Calculated properties

| Compound | Space group | System | Method | Result | experimental value |
|---|---|---|---|---|---|
| tetradymite (Bi<sub>2</sub>Te<sub>2</sub>S) | - | Se<sub>Te</sub> defect, 1 out of 14 | RS-DDH | calculated largest energy gap near the Fermi level 0.568 eV; calculated electronic gap between occupied and empty levels 0.568 eV | undoped Bi2Te2S (R-3m): band gap 0.22 eV (polycrystal, from the Seebeck coefficient against temperature) |
| Cu<sub>3</sub>AgCd<sub>2</sub>Ge<sub>2</sub>S<sub>4</sub>Se<sub>4</sub> | C2 | - | TASK | hole effective mass m<sub>h</sub>* harmonically averaged over directions 0.436 m_e | - |
| BaScAuSe<sub>3</sub>(010) | P2<sub>1</sub>/m | 6.1 Å thick layer | GGA-PBEsol | ionisation energy 4.45 eV | - |
| RbAgPtF<sub>6</sub> | P312 | O<sub>i</sub> (q = 0) defect, relative to the pure elements, supercell of 27 atoms | MACE-MPA-0+D3(BJ) (machine-learned potential) | energy of formation 1.42 eV | - |